Task: estimate the r2SCAN+rVV10 result for ScTaO4 (space group P21/c).
Answer: bulk modulus 217 GPa

Q: What does r2SCAN+rVV10 give for K6Li3Al3Sb2As4 (space group Ibam, orthorhombic)?
A: The shear modulus is 17 GPa and the Young's modulus is 43 GPa.

Task: estimate the HSE06 result for AgCuMgSiTe4 (space group Pc, monoclinic).
Answer: calculated band gap 1.78 eV

Q: What does r2SCAN+U+rVV10 give for Cu9O8(O2) (space group P21/c, monoclinic)?
A: The shear modulus is 42 GPa and the Young's modulus is 114 GPa.

Q: What does r2SCAN give for the (311) facet of Cs2HfO3 (space group Cmcm, orthorhombic)?
A: The surface energy is 0.48 J/m².

Q: What does r2SCAN give for orthorhombic perovskite NdScO3 (remark: 4f levels left out)?
A: The calculated band gap is 4.92 eV.
As measured, NdScO3 (Pnma) has a band gap of 5.52 eV (film, ellipsometry).

Q: What does HSE06 give for K4SnSe4 (space group P-421c, tetragonal)?
A: The calculated least direct gap is 2.85 eV and the calculated band gap with spin-orbit coupling is 2.78 eV.

Task: estimate the band alignment in G0W0 (on r2SCAN's bands) result for the (010) facet of MgZnO2 (space group Pmc21, orthorhombic) (atoms: as cut).
Answer: ionisation energy by G0W0 7.67 eV and electron affinity by G0W0 2.93 eV